Computed values

Ba2(VO)3(PF6)F12 in R32, start: r²SCAN / GW (G0W0 from r2SCAN) / computed E_gap 8.78 eV
BaZnSnSe4 in P4/nbm / r2SCAN / formation energy -1.15 eV atom⁻¹
ZrVZn in Pmma / r2SCAN / ρ_calc 6.87 g/cm3 / decomposition energy (negative if stable) 43 meV atom⁻¹ / cohesive energy (E_coh) 4.12 eV atom⁻¹ / DOS at the Fermi level 0.48 per eV per atom
BaCu2S2 in I41/amd / r2SCAN / bulk modulus B_0 42 GPa
Tl6Ba6Hf4IrTa7O36 in R-3m / r2SCAN / ρ_calc 9.44 g/cm3 / cohesive energy (E_coh) 6.46 eV atom⁻¹
Sr2MnMoO6 in P21/c / r2SCAN / maximum atomic magnetic moment μ_max 4.01 Bohr magnetons / μ_0M 0.00 T / energy advantage of parallel spin alignment over the best alternative arrangement -36 meV per magnetic atom; vs expt.: ordered moment = 4.17 μB (for Mn, 1.8 K, neutron powder diffraction)
TiMo2Te4 in C2/m / r2SCAN+rVV10 / mean atomic volume 23.6 A^3/atom
NiScSbO5 in P3c1 / r2SCAN+U / ρ_calc 5.76 g/cm3
Mg4Co6PdAs6 in Im-3m / r2SCAN+rVV10 / modulus of rigidity 78 GPa / Young's modulus 194 GPa
Ho2Mn2Fe2Si2BC in C2/m / r2SCAN (remark: 4f moments left out) / magnetic moment 0.00 μ_B/atom
La2YTi2N6 in I4/mmm / r2SCAN (remark: the magnetic order is undecided) / maximum atomic magnetic moment μ_max 0.12 Bohr magnetons / μ_0M 0.04 T / absolute spin polarisation at the Fermi level 32 % / energy advantage of parallel spin alignment over the best alternative arrangement 0.0 meV per magnetic atom
LaMn2P4 in I4/mmm / r2SCAN / mean atomic volume 17.4 A^3/atom
K5AgO2S in P4/mmm / r2SCAN+rVV10 / magnetic moment 0.00 μ_B/atom
MnFeO(PO4) in P4122 / r2SCAN+U / ρ_calc 4.00 g/cm3
CuCoScF7 in Cmc21 / r2SCAN+U / formation energy -2.87 eV atom⁻¹
MnFeN2 in I-42d / r2SCAN / bulk modulus B_0 165 GPa
AgSbTe in P2/c / r2SCAN+rVV10 / formation energy -0.01 eV atom⁻¹
InGaSb4 in Cmc21 / r2SCAN+rVV10 / magnetic moment 0.00 μ_B/atom
FeCoSi in Pnma / r2SCAN / ρ_calc 7.16 g/cm3 / cohesive energy (E_coh) 4.95 eV atom⁻¹ / DOS at the Fermi level 0.635 per eV per atom
ZrRuP2 in Pnma / r2SCAN+rVV10 / formation energy -0.81 eV atom⁻¹
Mg5SiP2 in Pmmn / r2SCAN+rVV10 / ρ_calc 2.04 g/cm3 / decomposition energy (negative if stable) 31 meV atom⁻¹ / cohesive energy (E_coh) 3.18 eV atom⁻¹
Sr2PdO3 in Immm / r2SCAN+rVV10 / formation energy -2.34 eV atom⁻¹
Co2Pd14S7 in P-43m / r2SCAN (remark: the magnetic order is undecided) / magnetic moment 0.18 μ_B/atom
LuCuO3(011) slab in Pna21 / r2SCAN+U (remark: may be polar) / surface energy 0.98 J/m²
CoPtBe2 in Fm-3m / r2SCAN / computed E_gap 0.00 eV
Sc3B in P-6m2 / r2SCAN (remark: the magnetic order is undecided) / maximum atomic magnetic moment μ_max 0.46 Bohr magnetons / μ_0M 0.25 T / absolute spin polarisation at the Fermi level 11 % / energy advantage of parallel spin alignment over the best alternative arrangement 0.0 meV per magnetic atom
Ag3VO4 in C2/c / r2SCAN / electronic part of the relative permittivity at the r²SCAN level 5.71
KTl2Fe3O6 in P21 / HSE06 / computed E_gap 3.07 eV
Pd2AuGaO5 in C2/m / r2SCAN (remark: the magnetic order is undecided) / magnetic moment 0.00 μ_B/atom
Cr2Ga3Si in P4mm / r2SCAN / maximum atomic magnetic moment μ_max 3.17 Bohr magnetons / μ_0M 0.09 T / absolute spin polarisation at the Fermi level 30 %
MoTcP2 in P63/mmc / r2SCAN / bulk modulus B_0 231 GPa
zinc blende beryllium monosulfide / diffusion Monte Carlo on cohesion (with LDA's fixed nodes) / DMC atomization energy per atom 4.42 eV atom⁻¹; vs expt.: cohesive energy = 824 kJ/mol (heats of formation)